Simulation summary

compound, symmetry, theory, remark, result, experiment
Li3N, P6/mmm, B3LYP, -, lattice constant a 3.603 Å; lattice constant c 3.842 Å, "a = 3.658, c = 3.882 Å (hexagonal)"
Ba5(BO3)3F, Pnma, vdW-DF-cx, -, lattice constant a 7.570 Å; lattice constant b 14.683 Å; lattice constant c 10.268 Å, "a = 7.608, b = 14.83, c = 10.287 Å (293 K, diffraction, on the paper's own axes)"
Pt3Li2B, P4_332, vdW-DF3-opt2, -, lattice constant a 6.798 Å, a = 6.755 Å (diffraction)
LiSrAl3N4, P-1, HSE, -, lattice constant a 5.828 Å; lattice constant b 7.460 Å; lattice constant c 9.901 Å; cell angle α 83.62 degrees; cell angle β 76.82 degrees; cell angle γ 79.59 degrees, -
TlCuSe2, I-42d, GGA-PBE, -, lattice constant a 5.963 Å; lattice constant c 12.020 Å, "a = 5.844, c = 11.65 Å (chalcopyrite, L.T., 298 K)"
alamosite (PbSiO3), -, AM05, -, lattice constant a 11.319 Å; lattice constant b 7.111 Å; lattice constant c 13.120 Å; cell angle β 119.57 degrees, "a = 11.195, b = 7.037 Å (single crystal, single-crystal X-ray diffraction, on the paper's own axes)"
CoPS3, C2/m, AM05, it relaxed far from the starting structure, lattice constant a 5.724 Å; lattice constant b 9.923 Å; lattice constant c 9.942 Å; cell angle β 107.52 degrees, "a = 5.897, b = 10.216, c = 6.664 Å (monoclinic layered, single crystal, 250 K, single-crystal neutron diffraction, on the paper's own axes)"
ThMn12-type Be12Ti, -, HSE, -, lattice constant a 7.315 Å; lattice constant c 4.127 Å, "a = 7.35, c = 4.19 Å (powder diffraction)"
SrO2, I4/mmm, GGA-PBE, -, lattice constant a 3.563 Å; lattice constant c 6.819 Å, "a = 3.54, c = 6.55 Å (C11, CaC2 type)"
AuHf, P4/nmm, AM05, -, lattice constant a 3.457 Å; lattice constant c 6.273 Å, a = 3.46 Å (TiCu type (B11))
fluorite-type BaF2, -, MS2, -, lattice constant a 6.186 Å, a = 6.19 Å
Ni3B, Pnma, HSE, -, lattice constant a 5.072 Å; lattice constant b 6.606 Å; lattice constant c 4.357 Å, "a = 5.222, b = 6.617, c = 4.392 Å (293 K, diffraction, on the paper's own axes)"
Heusler InZrPd2, -, GGA-PBE, -, lattice constant a 6.627 Å, "a = 6.553 Å (polycrystal, powder X-ray diffraction)"
beta-K2SO4, -, BLYP, -, lattice constant a 7.679 Å; lattice constant b 5.984 Å; lattice constant c 10.382 Å, "a = 7.456, b = 5.776, c = 10.08 Å (diffraction, on the paper's own axes)"
ZnEu2Ge2OS6, P-42_1m, GGA-PBE, -, lattice constant a 9.438 Å; lattice constant c 6.170 Å, "a = 9.397, c = 6.159 Å (powder XRD)"
zircon-type ScPO4, -, LAK, -, lattice constant a 6.617 Å; lattice constant c 5.813 Å, "a = 6.589, c = 5.806 Å (diffraction)"
tetragonal Nb5Ge3, -, r2SCAN-L, -, lattice constant a 10.195 Å; lattice constant c 5.149 Å, "a = 10.14, c = 5.15 Å (W5Si3 type)"
A15 GaCr3, Pm-3n, HSEsol, -, lattice constant a 4.914 Å, a = 4.645 Å (Cr3Si type)
HoN, Fm-3m, revTPSS, -, lattice constant a 4.852 Å, a = 4.874 Å (NaCl type)
hcp Dy, P6_3/mmc, rVV10, -, lattice constant a 3.609 Å; lattice constant c 5.640 Å, "a = 3.57 Å (hcp, 298 K)"
alpha-Ta2C, -, r2SCAN+rVV10, -, lattice constant a 3.103 Å; lattice constant c 4.932 Å, "a = 3.104, c = 4.941 Å (Mo2C type, pseudohexagonal)"
AlO2H, Pmn2_1, r2SCAN+D3, -, lattice constant a 2.825 Å; lattice constant b 4.208 Å; lattice constant c 4.697 Å, "a = 2.83 Å (single crystal, 295 K, single-crystal X-ray diffraction, on the paper's own axes)"
NaB15, Imma, r²SCAN, -, lattice constant a 5.837 Å; lattice constant b 10.263 Å; lattice constant c 8.425 Å, "a = 5.847, b = 10.298, c = 8.415 Å (diffraction, on the paper's own axes)"
rhombohedral B4C, R-3m, RPBE, -, lattice constant a 5.676 Å; lattice constant c 12.182 Å, "a = 5.6, c = 12.1 Å"
Cd3Cs2Te4, Ibam, AM05, -, lattice constant a 6.773 Å; lattice constant b 13.268 Å; lattice constant c 15.592 Å, "a = 6.667, b = 13.01, c = 15.39 Å (diffraction, on the paper's own axes)"
C14 Mn2Sc, P6_3/mmc, rev-vdW-DF2, -, lattice constant a 4.839 Å; lattice constant c 8.071 Å, "a = 5.03, c = 8.19 Å (MgZn2 type (C14))"
Si-wadeite (K2Si4O9), -, HSE, -, lattice constant a 6.639 Å; lattice constant c 9.536 Å, "a = 6.612, c = 9.51 Å (diffraction)"
Ba2BiInSe5, Cmc21, HSE06+D3, -, lattice constant a 4.266 Å; lattice constant b 18.818 Å; lattice constant c 13.002 Å, "a = 4.328, b = 19.117, c = 13.181 Å (293 K, diffraction, on the paper's own axes)"
Sn2SrSe4, Fdd2, GGA-PBE, -, lattice constant a 21.658 Å; lattice constant b 21.868 Å; lattice constant c 14.772 Å, "a = 21.892, b = 21.893, c = 13.547 Å (293 K, diffraction, on the paper's own axes)"
BeI2, I41/acd, r²SCAN, -, lattice constant a 12.694 Å; lattice constant c 21.245 Å, "a = 12.19, c = 21.325 Å (diffraction)"
Ca5B3O9F, Cm, rVV10, -, lattice constant a 8.163 Å; lattice constant b 16.145 Å; lattice constant c 3.542 Å; cell angle β 100.65 degrees, "a = 8.129, b = 16.051, c = 3.539 Å (diffraction structure determination, on the paper's own axes)"
graphite (C), P6_3/mmc, BEEF-vdW, -, lattice constant a 2.465 Å; lattice constant c 7.405 Å, "a = 2.461, c = 6.708 Å (graphite, 300 K, pyrolytic graphite)"